In2ZnGeO6 in R3, rhombohedral (-1.6% [0001] uniaxial strain) was studied in PBEsol, where its ΔE vs. the undeformed cell equals 1.825 meV atom⁻¹ and its applied uniaxial stress (σ > 0 for tension) equals -2.696 GPa.

Within r²SCAN, SnAuSb in F-43m, cubic is found to have a mean atomic volume of 26.1 Å3/atom.

Within evGW0@PBEsol, C7H6Bi2 in P2_1, monoclinic is found to have a theoretical minimum vertical band gap of 2.628 eV.

K6Bi2SC4O16 in Fd-3 was studied in r²SCAN, where its near-Fermi-level density of states (DOS, window half-width ≈ 0.4 eV) equals 0.193 states/eV per atom.

Within MS-PBEl, GaPdMn2N in P4/mmm (remark: not the ground state; doubtful: it relaxed to a cell whose proportions differ from the given one's by over 8%) is found to have a near-Fermi-level density of states (DOS, window half-width ≈ 0.2 eV) of 0.582 states/eV per atom, a spin polarization near the Fermi level of -10.25 % and a maximum atom-resolved spin moment of 3.447 μ_B.

scandium sesquiselenide (Sc2Se3) in Fddd, orthorhombic (+3% [001] uniaxial strain) was studied in BEEF-vdW (remark: doubtful), where its CBM effective mass equals 0.49 m₀.

Sn6Ge5Si in P3m1, trigonal (biaxially strained by -1.6% in the (0001) plane) was studied in HSE06, where its near-Fermi-level density of states (DOS, window half-width ≈ 0.4 eV) equals 0.128 states/eV per atom.

Within AM05, Ga4Mn4WCr3Mo4 in P-43m, cubic (remark: doubtful: it includes the strain energy of another functional's geometry) is found to have a formation energy per atom of 0.03 eV/atom.

Mo2Se3Te in P3m1 was studied in r²SCAN+rVV10, where its mean atomic volume equals 21.9 Å3/atom.

Within r²SCAN, Sn3In5AuNi3 in Cm, monoclinic is found to have an average of the 8 shortest interatomic distances from the Ni site of 2.688 Å.

Ru4IrCo in P3m1 was studied in PBEsol+SOC, where its near-Fermi-level density of states (DOS, window half-width ≈ 0.2 eV) equals 0.891 states/eV per atom, its maximum atom-resolved spin moment equals 1.235 μ_B and its maximum magnitude of the site-projected orbital moment equals 0.059 μ_B.

Within HSE12s, H4MnO2F2 in C2/m, monoclinic (using the H4CuO2F2 cell parameters) is found to have a magnetic moment per atom of 0.56 μ_B/atom.

Within PBE0, GaInB4As6 in Cm, monoclinic (-2% [001] uniaxial strain) is found to have a theoretical energy gap of 1.46 eV.

BiZnCaSb in I4/mmm, tetragonal (biaxially strained by -1% in the (100) plane) was studied in PBEsol, where its mean atomic volume equals 25.3 Å3/atom.

Within LDA (VWN), Pt2Si in I4/mmm is found to have a theoretical energy gap of 0.00 eV.

molybdenum(IV) selenide (MoSe2) in P-6m2, hexagonal (under an applied pressure of 2 GPa) was studied in DSH, where its theoretical minimum vertical band gap equals 1.867 eV and its median of the optical transition energies equals 4.267 eV. As measured, MoSe2 (P63/mmc) at ambient pressure has a smallest direct gap of 1.54 eV (spectroscopic ellipsometry).

Within AM05+U, ZnKRbSe in F-43m, cubic (remark: without LO-TO splitting) is found to have an ω_max(Γ) of 107 cm^-1.

Within PBEsol, BaNiGe2 in R-3m is found to have a near-Fermi-level density of states (DOS, window half-width ≈ 0.2 eV) of 0.437 states/eV per atom and a Fermi velocity averaged over the Fermi surface of 5.202 10⁵ m/s.

Within r²SCAN, Cr2OTeBr2 in Pmmn, orthorhombic (under an applied pressure of 1 GPa) is found to have a magnetic moment per atom of 1.06 μ_B/atom.

In4BP3As2 in Imm2, orthorhombic was studied in r²SCAN, where its mh* (harmonic average over directions) equals 0.372 m₀ and its median of the optical transition energies equals 3.993 eV.

Zr5Te4 in I4/m (-4.5% biaxial strain in the (001) plane) was studied in r²SCAN, where its strain along the (001) plane normal equals 3.822 %.

Within PBEsol, ZnMg3Ge2Si2O12 in P1, triclinic is found to have a mh* (harmonic average over directions) of 2.389 m₀.

Sn2Pd4Mg3 in P-3m1, trigonal was studied in r²SCAN-L, where its formation energy per atom equals -0.56 eV/atom.

Within PBEsol, Ca6In2O in Fm-3m (remark: without LO-TO splitting) is found to have an ω_max(Γ) of 298 cm^-1.

SnNiCu2 in R3m, rhombohedral was studied in PET-OMat-S (machine-learned potential) (remark: without LO-TO splitting), where its ω_max(Γ) equals 207 cm^-1.

Within r²SCAN+rVV10, WPt2S3Se3 in Cm is found to have a mean atomic volume of 20.0 Å3/atom.

In2GaN3 in Imm2, orthorhombic was studied in HSE06, where its absorption edge at α = 10 μm⁻¹ equals 2.276 eV, its reflectivity at 589 nm equals 20.30 %, its n(589 nm) equals 2.561, its extinction coefficient k at 589 nm equals 0.415, its n(193 nm) equals 2.490 and its extinction coefficient k at 193 nm equals 1.050.

In2Ni4Au3 in C2/m, monoclinic (biaxially strained by -1% in the (001) plane) was studied in r²SCAN, where its theoretical energy gap equals 0.00 eV.

Within BLYP, Ta2PdSb3 in P-4m2 is found to have a min. optical phonon freq. at Γ (imag. as negative) of 67.44 cm^-1.

Within HLE17, CoCsBr3 in Pm-3m, cubic (remark: not the ground state) is found to have a magnetic moment per atom of 0.54 μ_B/atom.

Bi2LaAlO6 in R3 was studied in r²SCAN, where its mean atomic volume equals 14.4 Å3/atom.

Within r²SCAN+SOC, AlGa3Nb4 in Pmm2, orthorhombic is found to have a formation energy per atom of -0.40 eV/atom.